crystal & theory & electronic density of states near the Fermi level (within about 0.4 eV) [states/eV per atom] & spin polarization near the Fermi level [%] & maximum local spin moment [μB] & experiment \\
\hline
Ni & revPBE & 1.486 & -66.95 & 0.659 & ordered moment = 0.62 μB (for Ni, neutron scattering) \\